First-principles data

hexagonal zinc monosulfide by HSE06@PBE -> calculated minimum direct band gap 3.219 eV [experimental value: band gap 3.91 eV (2H, 2 K, gap at Gamma)]
SnSiC2 (I-42d) by PBE+D3(BJ) -> calculated minimum direct band gap 1.306 eV
BiCu3S3 (R-3), +1.6% biaxial strain parallel to (0001) by DFT (PBEsol) -> calculated minimum direct band gap 0.478 eV [experimental value: BiCu3S3 (P212121): smallest direct gap 1.18 eV (film, 80 K, optical absorption onset)]
InGaO3 (C2/m) by AM05 -> calculated minimum direct band gap 1.405 eV [experimental value: band gap 3.3 eV (β-Ga2O3 type, approximate)]
B3 zinc monoxide by DFT (PBE) -> calculated minimum direct band gap 0.710 eV [experimental value: band gap 3.27 eV (zinc blende)]
zinc-blende CdS (F-43m) by DFT (PBE) -> calculated minimum direct band gap 1.036 eV [experimental value: band gap 2.42 eV (sphalerite, 298 K)]
WCl6 (tungsten(VI) chloride) (Im-3m), +1% biaxial strain parallel to (001) by GW (G0W0@PBE) -> calculated minimum direct band gap 4.125 eV
GeSiO4 (Cmmm) by GW (G0W0@PBE) -> calculated minimum direct band gap 5.051 eV